Relaxed structures from a DFT study of Re on Ge's site in GeSe2 (I-42d)

They can include metastable forms and reference structures, such as a clean host or a free molecule. Learned potentials proposed many of the starting structures, and made any amorphous part.

A periodic cell (Ge31ReSe64, charge -4, atomic moments summing to 0.8 μB), relaxed in r2SCAN+rVV10:
96
Lattice="0 -11.5864 -9.6418 -11.5864 0 -9.6418 11.5864 0 -9.6418" pbc="T T T"
Ge 0.059 -8.675 -26.301
Se -1.625 -10.339 -25.442
Ge -2.904 -8.891 -24.105
Se 1.448 -10.045 -22.992
Se -1.418 -7.396 -22.957
Se -4.324 -10.182 -22.709
Ge 2.855 -11.495 -21.715
Ge -2.822 -5.949 -21.686
Ge 8.643 -11.551 -21.536
Ge 2.918 -5.805 -21.517
Se -7.171 -10.39 -20.578
Se 4.33 -10.162 -20.457
Se -4.343 -7.28 -20.477
Se -1.407 -4.484 -20.455
Se -1.433 -10.162 -20.352
Se 1.492 -7.309 -20.362
Ge -0.006 -5.909 -19.178
Ge 5.838 -5.827 -19.169
Ge -5.7 -5.743 -19.239
Se -1.209 -1.331 -18.358
Se 7.152 -10.091 -18.183
Se -7.157 -7.335 -18.208
Se -10.126 -10.109 -18.115
Se -4.29 -10.148 -17.99
Se -1.456 -7.362 -18.008
Se -4.35 -4.341 -17.977
Se 1.468 -10.202 -17.909
Se 4.375 -7.214 -17.943
Se 1.412 -4.535 -17.9
Ge -0.037 -2.878 -16.961
Ge -5.768 -8.681 -16.853
Ge 5.725 -8.807 -16.77
Ge 0.058 -8.674 -16.726
Ge 5.899 -2.925 -16.736
Ge -5.768 -2.924 -16.474
Se -3.884 -1.201 -15.902
Se -7.593 -4.733 -15.829
Se -9.871 -6.998 -15.738
Se 1.48 -1.475 -15.743
Se -7.25 -10.047 -15.614
Se 7.256 -7.386 -15.611
Se -4.314 -7.252 -15.647
Se 1.558 -7.325 -15.589
Se -1.38 -4.268 -15.586
Se 4.395 -4.336 -15.57
Se 4.336 -10.156 -15.5
Se -1.376 -10.132 -15.511
Ge -8.64 -3.182 -14.463
Ge 2.869 -2.882 -14.455
Ge -2.811 -2.716 -14.507
Ge -2.913 -8.712 -14.393
Ge -8.646 -8.515 -14.434
Ge 8.779 -2.926 -14.299
Ge 2.719 -8.921 -14.055
Se -7.103 -1.643 -13.514
Se -4.348 -4.187 -13.351
Se -4.365 -10.185 -13.26
Se -1.509 -7.177 -13.258
Se 4.328 -7.171 -13.332
Se 4.28 -1.399 -13.257
Se 7.332 -4.459 -13.214
Se 1.484 -4.319 -13.192
Se -1.351 -1.492 -13.078
Se -7.204 -7.275 -13.018
Se -10.115 -4.296 -12.97
Se 0.996 -10.858 -12.163
Ge -2.955 -5.679 -12.117
Ge 2.976 -5.793 -12.036
Ge -2.825 -0.043 -11.952
Ge -8.559 -0.555 -11.884
Se 1.453 -7.225 -10.876
Se -1.448 -4.341 -10.874
Se 7.126 -1.491 -10.876
Se -4.298 -7.174 -10.841
Se 1.456 -1.386 -10.848
Se -7.203 -4.361 -10.68
Se 4.341 -4.341 -10.746
Se -4.22 -1.503 -10.698
Se -1.705 -10.12 -10.56
Se -9.703 -1.788 -10.203
Re 0.373 -11.535 -9.941
Ge -0.058 -5.845 -9.654
Ge 5.712 -0.1 -9.57
Ge -5.692 -0.028 -9.577
Ge 0.044 -0.002 -9.534
Se 1.386 -4.342 -8.514
Se -1.409 -7.267 -8.371
Se -4.283 -4.404 -8.307
Se -1.405 -1.465 -8.349
Se 4.378 -1.522 -8.306
Se -7.091 -1.424 -8.26
Ge 0.024 -2.938 -7.162
Se -1.415 -4.369 -5.936
Se 1.502 -1.602 -5.915
Se -4.253 -1.497 -5.872
Se -1.431 -1.45 -3.426

A periodic cell (Ge31ReSe64, charge -3), relaxed in r2SCAN+rVV10:
96
Lattice="0 -11.5864 -9.6418 -11.5864 0 -9.6418 11.5864 0 -9.6418" pbc="T T T"
Se -1.433 -10.1 -25.375
Ge -2.896 -8.749 -24.137
Se -4.346 -10.177 -22.891
Se 1.494 -10.111 -22.941
Se -1.454 -7.287 -22.919
Ge 2.909 -11.566 -21.718
Ge -2.853 -5.82 -21.708
Ge 8.682 -11.512 -21.631
Se -7.229 -10.369 -20.651
Se -1.427 -10.173 -20.522
Se 4.336 -10.146 -20.478
Se -4.322 -7.251 -20.528
Se 1.484 -7.233 -20.533
Se -1.392 -4.385 -20.502
Ge 0.027 -11.576 -19.28
Ge 5.83 -11.581 -19.306
Ge 0.016 -5.853 -19.275
Ge 5.826 -5.817 -19.26
Se -10.096 -10.233 -18.29
Se -1.233 -1.309 -18.337
Se -7.206 -7.314 -18.175
Se -4.307 -4.389 -18.15
Se -4.312 -10.137 -18.103
Se 7.219 -10.057 -18.142
Se -1.434 -7.346 -18.15
Se 4.35 -7.202 -18.052
Se 1.45 -10.155 -18.049
Se 1.427 -4.519 -17.948
Ge -0.041 -2.865 -17.024
Ge -5.782 -8.718 -16.909
Ge -11.459 -8.642 -16.9
Ge 5.717 -8.742 -16.829
Ge 0.057 -8.649 -16.824
Se -7.207 -4.429 -15.86
Se -4.244 -1.478 -15.802
Se 1.463 -1.477 -15.767
Se -7.294 -10.097 -15.711
Se -4.331 -7.277 -15.712
Se 1.549 -7.307 -15.668
Se 7.244 -7.3 -15.68
Se -1.397 -4.329 -15.695
Se 4.388 -4.315 -15.654
Se -1.394 -10.124 -15.643
Se 4.332 -10.11 -15.579
Se -10.116 -7.113 -15.519
Ge -8.544 -2.973 -14.556
Ge -2.903 -8.723 -14.47
Ge -8.661 -8.598 -14.456
Ge -2.867 -2.92 -14.528
Ge 2.879 -2.876 -14.503
Ge 8.75 -2.865 -14.374
Ge 2.715 -8.898 -14.111
Se -7.054 -1.506 -13.53
Se 4.324 -7.13 -13.409
Se -4.37 -10.179 -13.342
Se -1.471 -7.229 -13.312
Se 7.289 -4.37 -13.259
Se -4.332 -4.324 -13.285
Se 1.471 -4.304 -13.252
Se -1.44 -1.449 -13.329
Se 4.331 -1.437 -13.287
Se -7.18 -7.248 -13.184
Se -10.023 -4.28 -13.243
Se 0.927 -10.849 -12.262
Ge -2.901 -5.793 -12.088
Ge 2.946 -5.794 -12.109
Ge -2.875 -0.029 -12.089
Ge -8.63 -5.766 -12.029
Ge -8.634 -0.529 -11.959
Se 7.131 -1.449 -10.985
Se 1.447 -7.223 -10.913
Se -1.418 -4.353 -10.928
Se 1.441 -1.424 -10.892
Se -4.297 -7.242 -10.831
Se 4.341 -4.351 -10.831
Se -7.188 -4.338 -10.803
Se -4.258 -1.479 -10.826
Se -1.749 -10.145 -10.531
Se -9.739 -1.87 -10.359
Ge -0.011 -5.806 -9.678
Ge 5.809 -5.814 -9.698
Ge -5.731 -0.01 -9.686
Se 1.434 -4.322 -8.503
Se -1.43 -7.163 -8.395
Se -4.308 -4.359 -8.422
Se -7.127 -1.407 -8.373
Se -1.408 -1.446 -8.426
Se 4.399 -1.439 -8.441
Ge 5.853 -2.925 -7.309
Ge -5.717 -2.892 -7.196
Ge 0.026 -2.902 -7.225
Se 1.542 -1.51 -6.055
Se -1.416 -4.313 -5.982
Se -4.287 -1.46 -5.97
Se -1.409 -1.434 -3.511
Re 0.355 -0.005 -0.422

A periodic cell (Ge15ReSe32, charge -3), relaxed in r2SCAN+rVV10 with forces of up to 0.15 eV/Å left:
48
Lattice="-11.5864 0 0 0 -11.5864 0 -5.7932 -5.7932 9.6418" pbc="T T T"
Ge -0.187 -5.87 0.082
Se -9.362 -10.341 0.33
Re -11.583 -11.031 0.396
Se -7.063 -1.395 0.939
Se -4.263 -4.378 1.06
Se -7.158 -7.311 1.19
Se -10.305 -4.338 1.151
Se -4.225 -10.166 1.314
Se -1.635 -7.139 1.411
Se -1.282 -12.474 1.838
Ge -11.93 -9.17 2.12
Ge -5.713 -2.876 2.204
Ge -5.735 -8.755 2.449
Ge -11.667 -2.859 2.407
Se -10.377 -7.643 3.277
Se -7.141 -4.336 3.386
Se -9.993 -13.092 3.476
Se -4.336 -13.058 3.529
Se -7.228 -10.261 3.511
Se -4.423 -7.223 3.703
Se -13.007 -4.283 3.768
Se -13.292 -10.118 3.941
Ge -8.824 -8.822 4.585
Ge -8.569 -2.946 4.668
Ge -3.014 -14.505 4.891
Ge -14.565 -8.55 5.072
Se -7.319 -7.477 5.807
Se -9.927 -4.465 5.808
Se -10.182 -10.3 5.898
Se -7.198 -13.074 5.968
Se -13.225 -12.983 6.093
Se -4.418 -4.365 6.066
Se -4.479 -9.959 6.311
Se -13.261 -7.065 6.311
Ge -8.715 -11.657 7.149
Ge -8.291 -5.696 7.124
Ge -14.628 -11.522 7.336
Ge -14.755 -5.678 7.745
Se -12.469 -15.861 8.022
Se -10.172 -13.131 8.313
Se -7.303 -10.2 8.389
Se -9.728 -7.12 8.448
Se -5.26 -7 8.422
Se -13.029 -10.18 8.487
Se -15.999 -13.025 8.552
Se -7.199 -15.609 8.691
Ge -11.333 -5.687 9.449
Ge -11.54 -11.667 9.585

A periodic cell (Ge15ReSe32, charge +3), relaxed in HSE06:
48
Lattice="-11.5864 0 0 0 -11.5864 0 -5.7932 -5.7932 9.6418" pbc="T T T"
Re -11.571 -11.592 0.012
Ge -5.795 -11.599 0.025
Ge -5.815 -5.793 0
Se -1.446 -7.297 1.127
Se -10.126 -4.296 1.114
Se -10.223 -10.17 1.177
Se -4.358 -10.15 1.195
Se -7.237 -7.258 1.198
Se -4.391 -4.348 1.21
Se -7.253 -1.44 1.194
Se -1.346 -1.398 1.199
Ge -5.788 -8.68 2.389
Ge -5.82 -2.896 2.396
Ge -11.666 -8.576 2.523
Ge -11.5 -3.034 2.509
Se -13.131 -4.36 3.529
Se -4.349 -13.023 3.563
Se -7.242 -10.117 3.589
Se -4.318 -7.261 3.585
Se -10.125 -7.224 3.631
Se -7.269 -4.313 3.616
Se -10.179 -13.07 3.679
Se -12.984 -10.123 3.683
Ge -2.914 -14.443 4.772
Ge -8.662 -8.702 4.822
Ge -2.924 -8.701 4.82
Ge -8.662 -14.466 4.859
Se -4.318 -4.386 5.932
Se -13.058 -13.065 6.02
Se -10.106 -10.117 6.028
Se -4.346 -10.126 6.045
Se -7.244 -7.189 5.98
Se -7.246 -13.058 6.093
Se -13.01 -7.31 6.06
Se -10.15 -4.302 6.066
Ge -8.79 -5.866 7.149
Ge -14.342 -5.696 7.083
Ge -14.484 -11.599 7.218
Ge -8.696 -11.572 7.251
Se -15.938 -13.03 8.425
Se -10.133 -12.998 8.448
Se -13.044 -10.17 8.417
Se -7.223 -10.138 8.434
Se -7.184 -16.02 8.483
Se -13.074 -15.934 8.503
Se -10.063 -7.25 8.527
Se -15.962 -7.123 8.453
Ge -5.789 -11.588 9.605

A periodic cell (Ge15ReSe32, charge +2, net moment 1 μB), relaxed in HSE06:
48
Lattice="-11.5864 0 0 0 -11.5864 0 -5.7932 -5.7932 9.6418" pbc="T T T"
Ge -5.81 -11.582 0.022
Ge -5.812 -5.789 0.002
Se -1.446 -7.26 1.14
Se -10.129 -4.313 1.127
Se -10.233 -10.2 1.21
Se -4.362 -10.151 1.205
Se -7.228 -7.255 1.201
Se -4.393 -4.337 1.207
Se -7.256 -1.432 1.2
Se -1.362 -1.393 1.209
Ge -5.787 -8.681 2.399
Ge -5.819 -2.884 2.398
Ge -11.649 -8.589 2.48
Ge -11.525 -2.995 2.46
Se -10.168 -13.071 3.649
Se -4.34 -13.024 3.561
Se -7.237 -10.11 3.605
Se -4.333 -7.26 3.604
Se -10.116 -7.23 3.606
Se -13.098 -4.344 3.552
Se -7.247 -4.307 3.63
Se -12.996 -10.099 3.668
Ge -8.679 -14.472 4.845
Ge -2.907 -14.446 4.771
Ge -8.688 -8.701 4.811
Ge -2.919 -8.691 4.831
Se -4.311 -4.367 5.943
Se -13.054 -13.045 6.003
Se -10.121 -10.133 6.014
Se -4.34 -10.135 6.036
Se -13.023 -7.284 6.047
Se -7.279 -7.2 5.983
Se -10.16 -4.3 6.045
Se -7.26 -13.057 6.074
Ge -14.384 -5.718 7.128
Ge -14.483 -11.601 7.213
Ge -8.697 -11.568 7.238
Ge -8.793 -5.842 7.163
Se -7.194 -16.009 8.439
Se -15.943 -13.022 8.418
Se -10.132 -12.99 8.447
Se -13.048 -10.174 8.42
Se -7.222 -10.139 8.418
Se -15.999 -7.126 8.388
Se -13.065 -15.925 8.481
Se -10.114 -7.23 8.501
Ge -5.788 -11.58 9.607
Re -5.797 -5.792 9.634

A periodic cell (Ge15ReSe32, net moment 1 μB), relaxed in HSE06:
48
Lattice="-11.5864 0 0 0 -11.5864 0 -5.7932 -5.7932 9.6418" pbc="T T T"
Ge -5.801 -11.58 0.009
Ge -5.796 -5.792 0.005
Se -4.361 -10.158 1.224
Se -10.191 -10.15 1.173
Se -7.214 -7.256 1.203
Se -1.429 -7.234 1.198
Se -10.157 -4.352 1.19
Se -4.375 -4.34 1.209
Se -1.412 -1.464 1.166
Se -7.23 -1.439 1.214
Ge -5.785 -8.693 2.416
Ge -11.566 -8.643 2.422
Ge -11.61 -2.95 2.414
Ge -5.801 -2.888 2.413
Se -10.149 -13.08 3.579
Se -4.325 -13.055 3.599
Se -13.007 -10.095 3.615
Se -7.232 -10.102 3.638
Se -4.333 -7.267 3.614
Se -10.125 -7.221 3.638
Se -7.234 -4.31 3.636
Se -13.037 -4.361 3.654
Ge -8.708 -14.475 4.821
Ge -14.468 -8.695 4.818
Ge -8.69 -8.669 4.824
Ge -2.9 -2.907 4.818
Se -13.052 -13.043 6.016
Se -7.269 -13.044 6.03
Se -10.118 -10.133 6.012
Se -4.317 -10.141 6.019
Se -13.008 -7.255 5.983
Se -7.285 -7.217 6.037
Se -4.3 -4.364 6.032
Se -10.163 -4.325 5.999
Ge -14.483 -11.599 7.218
Ge -8.689 -11.574 7.22
Ge -14.428 -5.817 7.207
Ge -8.738 -5.762 7.214
Se -13.031 -15.948 8.438
Se -15.942 -13.016 8.422
Se -10.129 -12.993 8.439
Se -13.041 -10.175 8.432
Se -7.226 -10.154 8.415
Se -15.937 -7.188 8.442
Se -10.146 -7.205 8.441
Se -7.249 -15.972 8.483
Ge -5.795 -11.587 9.631
Re -5.802 -5.803 9.638

A periodic cell (Ge15ReSe32, charge -1), relaxed in HSE06 with forces of up to 0.10 eV/Å left:
48
Lattice="-11.5864 0 0 0 -11.5864 0 -5.7932 -5.7932 9.6418" pbc="T T T"
Ge -5.8 -11.593 0.037
Ge -11.56 -5.831 0.009
Ge -5.73 -5.802 0.016
Re -11.481 -0.263 0.316
Se -1.671 -1.764 0.706
Se -4.346 -10.168 1.243
Se -10.104 -9.998 1.209
Se -7.161 -7.241 1.246
Se -4.314 -4.321 1.178
Se -1.436 -7.192 1.256
Se -10.247 -4.36 1.288
Se -7.185 -1.451 1.295
Ge -11.936 -2.992 2.236
Ge -11.533 -8.596 2.439
Ge -5.747 -8.691 2.456
Ge -5.75 -2.94 2.461
Se -10.788 -12.52 2.571
Se -4.221 -13.073 3.568
Se -12.955 -10.082 3.645
Se -4.289 -7.252 3.633
Se -7.173 -10.088 3.703
Se -10.129 -7.21 3.746
Se -12.986 -4.393 3.821
Se -7.117 -4.288 3.752
Ge -8.831 -14.273 4.551
Ge -14.431 -8.676 4.843
Ge -8.667 -8.678 4.887
Ge -14.498 -2.933 4.879
Se -10.035 -10.272 5.983
Se -4.271 -10.152 6.033
Se -9.98 -4.322 5.998
Se -7.231 -13.253 6.128
Se -13.044 -13.088 6.088
Se -13.025 -7.229 6.077
Se -4.357 -4.364 6.092
Se -7.26 -7.293 6.178
Ge -8.58 -11.702 7.199
Ge -14.436 -11.585 7.268
Ge -14.454 -5.769 7.274
Ge -8.651 -5.713 7.314
Se -10.118 -13.033 8.436
Se -7.181 -10.22 8.397
Se -10.22 -7.185 8.369
Se -13.071 -15.929 8.536
Se -15.855 -13.034 8.482
Se -13.012 -10.162 8.498
Se -15.884 -7.242 8.517
Se -7.105 -16.143 8.785

A periodic cell (Ge15ReSe32, charge -2, net moment 1 μB), relaxed in HSE06 with forces of up to 0.12 eV/Å left:
48
Lattice="-11.5864 0 0 0 -11.5864 0 -5.7932 -5.7932 9.6418" pbc="T T T"
Ge -5.803 -5.713 0.04
Se -1.259 -1.31 0.876
Se -10.155 -10.115 1.063
Se -4.377 -10.012 1.095
Se -1.464 -7.261 1.11
Se -7.266 -7.2 1.175
Se -10.213 -4.482 1.285
Se -4.347 -4.327 1.268
Se -7.133 -1.377 1.265
Ge -11.609 -8.688 2.327
Ge -11.684 -2.856 2.289
Ge -5.86 -8.683 2.367
Ge -5.666 -2.754 2.493
Se -10.084 -13.059 3.429
Se -13.062 -10.16 3.49
Se -4.354 -7.293 3.546
Se -4.16 -12.961 3.578
Se -7.296 -10.096 3.615
Se -10.189 -7.254 3.594
Se -13.041 -4.153 3.657
Se -7.116 -4.22 3.678
Ge -2.875 -8.72 4.728
Ge -8.735 -8.648 4.814
Ge -8.738 -2.874 4.761
Ge -14.646 -14.557 5.133
Se -13.038 -7.171 5.756
Se -13.03 -12.844 5.918
Se -10.188 -4.369 5.868
Se -7.33 -13.008 5.997
Se -10.156 -10.107 6.016
Se -7.305 -7.192 6.005
Se -4.296 -10.025 6.074
Se -4.908 -5.021 7.032
Ge -14.42 -11.519 7.205
Ge -8.714 -11.543 7.215
Ge -8.769 -5.723 7.21
Ge -14.464 -6.192 7.4
Se -13.064 -16.072 8.314
Se -15.929 -12.979 8.324
Se -10.237 -7.229 8.312
Se -7.219 -10.134 8.389
Se -10.145 -12.937 8.469
Se -13.072 -10.082 8.523
Se -7.561 -15.898 8.59
Se -15.566 -7.537 8.976
Re -17.122 -5.716 9.255
Ge -5.799 -11.603 9.591
Ge -11.558 -5.765 9.593

A periodic cell (Ge15ReSe32, charge -3), relaxed in HSE06 with forces of up to 0.14 eV/Å left:
48
Lattice="-11.5864 0 0 0 -11.5864 0 -5.7932 -5.7932 9.6418" pbc="T T T"
Ge -5.805 -5.685 0.034
Se -10.152 -10.161 0.933
Se -1.244 -1.263 0.922
Se -4.393 -9.976 1.053
Se -1.466 -7.197 1.133
Se -7.271 -7.167 1.164
Se -10.227 -4.452 1.284
Se -4.36 -4.309 1.288
Se -7.119 -1.349 1.261
Ge -11.527 -8.644 2.293
Ge -11.703 -2.817 2.281
Ge -5.889 -8.686 2.351
Ge -5.664 -2.72 2.511
Se -10.084 -13.037 3.435
Se -13.082 -10.13 3.382
Se -4.376 -7.303 3.53
Se -4.157 -12.935 3.601
Se -7.369 -10.062 3.593
Se -10.183 -7.151 3.66
Se -7.13 -4.195 3.676
Se -13.03 -4.114 3.683
Ge -2.857 -8.735 4.672
Ge -8.741 -14.427 4.77
Ge -8.742 -8.571 4.826
Ge -14.617 -14.514 5.169
Se -13.006 -7.196 5.679
Se -13.005 -12.782 5.928
Se -10.166 -4.327 5.911
Se -7.335 -12.986 6.019
Se -10.155 -10.075 6.002
Se -7.27 -7.17 6.032
Se -4.295 -10.002 6.051
Se -4.91 -5.046 6.983
Ge -14.422 -11.474 7.204
Ge -8.716 -11.497 7.217
Ge -8.721 -5.681 7.242
Ge -14.488 -6.269 7.325
Se -13.088 -16.12 8.249
Se -15.934 -12.937 8.314
Se -10.23 -7.213 8.275
Se -7.215 -10.085 8.372
Se -10.132 -12.905 8.476
Se -13.083 -10.04 8.545
Se -7.582 -15.933 8.733
Se -15.543 -7.605 8.929
Re -17.068 -5.753 9.177
Ge -5.819 -11.567 9.59
Ge -11.558 -5.753 9.55

A periodic cell (Ge15ReSe32, charge -4, net moment 1 μB), relaxed in HSE06:
48
Lattice="-11.5864 0 0 0 -11.5864 0 -5.7932 -5.7932 9.6418" pbc="T T T"
Ge -0.096 -5.873 0.021
Ge -5.711 -5.652 0.055
Se -4.457 -9.928 0.887
Se -1.208 -1.284 0.853
Se -10.214 -10.05 1.075
Se -7.218 -7.165 1.088
Se -1.458 -7.302 1.238
Se -10.311 -4.469 1.298
Se -7.072 -1.388 1.331
Se -4.351 -4.333 1.405
Ge -5.89 -8.697 2.296
Ge -11.731 -2.815 2.326
Ge -11.64 -8.7 2.73
Ge -5.609 -2.695 2.786
Se -3.852 -12.477 3.343
Se -13.546 -10.624 3.286
Se -9.842 -7.04 3.422
Se -10.14 -13.055 3.507
Se -7.377 -4.337 3.511
Se -7.294 -10.081 3.595
Se -4.365 -7.426 3.556
Se -13.154 -3.999 3.728
Ge -2.969 -9.022 4.651
Ge -8.786 -2.952 4.746
Ge -8.659 -8.517 4.762
Ge -3.155 -14.163 5.02
Se -13.022 -7.462 5.53
Se -7.326 -13.049 5.915
Se -10.106 -10.041 5.905
Se -10.21 -4.321 6.032
Se -13 -12.813 6.149
Se -7.224 -7.208 6.111
Se -4.371 -10.023 6.254
Se -4.812 -5.032 6.997
Ge -8.682 -11.51 7.111
Ge -14.426 -6.372 7.239
Ge -8.725 -5.733 7.246
Ge -14.436 -11.475 7.351
Se -13.05 -16.236 8.153
Se -10.178 -7.271 8.333
Se -15.922 -12.981 8.437
Se -10.116 -12.875 8.367
Se -7.216 -10.16 8.379
Se -7.519 -15.926 8.641
Se -13.07 -10.024 8.638
Se -15.532 -7.549 8.974
Re -17.008 -5.7 9.227
Ge -11.585 -5.835 9.564

A periodic cell (Ge15ReSe32, charge -5), relaxed in HSE06 with forces of up to 0.29 eV/Å left:
48
Lattice="-11.5864 0 0 0 -11.5864 0 -5.7932 -5.7932 9.6418" pbc="T T T"
Ge -11.534 -5.83 0.096
Se -9.976 -10.14 0.781
Se -7.35 -7.122 0.995
Se -1.198 -1.129 1.033
Se -4.564 -10.003 1.069
Se -4.44 -4.314 1.098
Se -1.221 -7.374 1.312
Se -7.158 -1.359 1.271
Se -10.225 -4.43 1.451
Ge -6.065 -8.567 2.238
Ge -11.694 -2.754 2.356
Ge -5.62 -2.795 2.396
Ge -11.31 -8.846 2.528
Se -13.216 -10.179 3.337
Se -4.444 -7.259 3.367
Se -10.046 -13.006 3.502
Se -4.217 -12.902 3.537
Se -7.384 -10.031 3.599
Se -7.133 -4.227 3.587
Se -13.05 -3.988 3.786
Se -10.179 -7.212 3.951
Ge -3.022 -8.752 4.547
Ge -8.619 -14.406 4.759
Ge -8.713 -8.666 5.021
Ge -14.625 -14.32 5.23
Se -13.134 -7.222 5.544
Se -7.139 -12.928 5.839
Se -4.481 -9.992 5.92
Se -10.082 -4.295 5.888
Se -13.033 -12.588 6.067
Se -10.051 -10.225 6.235
Se -7.221 -7.232 6.173
Se -4.937 -4.983 6.909
Ge -14.597 -6.332 7.204
Ge -8.702 -5.679 7.245
Ge -8.547 -11.749 7.345
Ge -14.512 -11.209 7.25
Se -13.139 -16.217 8.122
Se -15.901 -12.853 8.308
Se -10.214 -7.201 8.283
Se -7.149 -10.198 8.498
Se -9.601 -13.283 8.645
Se -13.447 -9.715 8.634
Se -7.575 -15.921 8.737
Se -15.74 -7.617 8.822
Ge -11.614 -11.501 9.129
Re -17.056 -5.679 9.153
Ge -11.643 -5.787 9.515

A periodic cell (Ge15ReSe32, charge +1, net moment 2 μB), relaxed in HSE06:
48
Lattice="-11.5864 0 0 0 -11.5864 0 -5.7932 -5.7932 9.6418" pbc="T T T"
Ge -5.799 -11.582 0.004
Ge -5.799 -5.79 -0.001
Re -0.002 -0.01 0
Se -10.19 -10.121 1.148
Se -4.366 -10.151 1.21
Se -7.216 -7.251 1.203
Se -1.431 -7.258 1.182
Se -10.155 -4.341 1.18
Se -4.377 -4.34 1.205
Se -1.403 -1.478 1.157
Se -7.227 -1.442 1.199
Ge -5.786 -8.686 2.41
Ge -5.8 -2.889 2.407
Ge -11.606 -8.64 2.457
Ge -11.57 -2.959 2.451
Se -10.153 -13.053 3.608
Se -4.333 -13.04 3.589
Se -13.003 -10.123 3.636
Se -7.237 -10.11 3.617
Se -4.324 -7.265 3.606
Se -10.127 -7.237 3.622
Se -13.072 -4.353 3.607
Se -7.242 -4.311 3.623
Ge -8.686 -14.464 4.819
Ge -8.681 -8.685 4.82
Ge -2.894 -8.7 4.819
Ge -2.912 -2.89 4.805
Se -13.061 -13.054 6.022
Se -10.107 -10.132 6.021
Se -4.319 -10.139 6.029
Se -13.028 -7.267 6.025
Se -7.264 -7.214 6.015
Se -4.325 -4.365 6.003
Se -10.139 -4.309 6.023
Se -7.263 -13.048 6.051
Ge -14.479 -11.597 7.229
Ge -8.691 -11.579 7.237
Ge -14.426 -5.769 7.176
Ge -8.744 -5.802 7.188
Se -13.045 -15.939 8.449
Se -15.938 -13.021 8.429
Se -10.131 -13.004 8.444
Se -13.039 -10.164 8.43
Se -7.229 -10.15 8.428
Se -7.258 -15.977 8.497
Se -15.909 -7.186 8.473
Se -10.124 -7.22 8.457
Ge -5.794 -11.588 9.625

A periodic cell (Ge15ReSe32, charge +1), relaxed in HSE06:
48
Lattice="-11.5864 0 0 0 -11.5864 0 -5.7932 -5.7932 9.6418" pbc="T T T"
Ge -5.802 -11.581 0.012
Se -4.364 -10.154 1.216
Se -7.21 -7.254 1.199
Se -1.445 -7.251 1.157
Se -10.14 -4.34 1.158
Se -4.384 -4.338 1.21
Se -7.232 -1.437 1.208
Se -1.368 -1.394 1.235
Se -10.232 -10.222 1.252
Ge -5.782 -8.683 2.414
Ge -11.557 -2.978 2.445
Ge -5.805 -2.888 2.413
Ge -11.619 -8.612 2.456
Se -10.155 -13.079 3.629
Se -4.33 -13.041 3.589
Se -7.221 -10.115 3.623
Se -4.332 -7.263 3.62
Se -10.107 -7.224 3.603
Se -13.059 -4.36 3.608
Se -7.234 -4.314 3.638
Se -13.003 -10.099 3.655
Ge -8.688 -14.481 4.836
Ge -14.487 -8.692 4.834
Ge -8.691 -8.69 4.799
Ge -2.898 -2.89 4.794
Se -13.062 -13.044 6.012
Se -7.266 -13.041 6.043
Se -10.112 -10.134 6.006
Se -4.327 -10.142 6.034
Se -13.021 -7.272 6.027
Se -7.293 -7.215 5.999
Se -4.301 -4.37 5.982
Se -10.154 -4.308 6.037
Ge -14.48 -11.597 7.226
Ge -8.691 -11.569 7.23
Ge -14.402 -5.761 7.182
Ge -8.77 -5.818 7.192
Se -7.175 -16.012 8.411
Se -15.937 -13.022 8.428
Se -10.125 -12.998 8.438
Se -13.039 -10.17 8.43
Se -7.221 -10.144 8.421
Se -16.005 -7.152 8.37
Se -13.049 -15.925 8.477
Se -10.132 -7.233 8.48
Ge -11.588 -11.585 9.639
Ge -5.792 -11.587 9.62
Re -5.796 -5.803 9.637

A periodic cell (Ge15ReSe32, charge -1, net moment 2 μB), relaxed in HSE06:
48
Lattice="-11.5864 0 0 0 -11.5864 0 -5.7932 -5.7932 9.6418" pbc="T T T"
Ge -11.542 -5.832 0.045
Ge -5.728 -5.797 0.005
Ge -5.809 -11.601 0.058
Re -11.467 -0.254 0.397
Se -1.706 -1.828 0.649
Se -10.117 -9.849 0.966
Se -4.343 -10.176 1.248
Se -7.172 -7.237 1.215
Se -4.308 -4.33 1.177
Se -1.393 -7.236 1.281
Se -10.247 -4.339 1.328
Se -7.201 -1.458 1.31
Ge -11.94 -2.931 2.23
Ge -5.765 -8.693 2.426
Ge -11.499 -8.654 2.465
Ge -5.752 -2.953 2.454
Se -10.793 -12.494 2.656
Se -4.239 -13.077 3.573
Se -4.315 -7.257 3.614
Se -12.966 -10.105 3.661
Se -7.22 -10.085 3.651
Se -10.138 -7.236 3.775
Se -12.994 -4.343 3.8
Se -7.099 -4.316 3.751
Ge -8.807 -14.314 4.574
Ge -14.437 -8.659 4.826
Ge -14.514 -14.504 4.897
Ge -8.656 -8.687 4.911
Se -10.023 -10.282 6.004
Se -4.281 -10.116 6.027
Se -13.025 -7.2 6.038
Se -9.97 -4.35 6.024
Se -7.205 -13.257 6.112
Se -13.05 -13.068 6.087
Se -4.354 -4.361 6.119
Se -7.24 -7.314 6.202
Ge -8.565 -11.731 7.199
Ge -14.434 -11.543 7.252
Ge -14.443 -5.769 7.291
Ge -8.664 -5.765 7.338
Se -10.116 -13.042 8.437
Se -7.176 -10.256 8.414
Se -10.266 -7.206 8.368
Se -13.043 -15.927 8.53
Se -15.821 -12.994 8.49
Se -12.984 -10.141 8.473
Se -15.889 -7.217 8.536
Se -7.135 -16.162 8.759
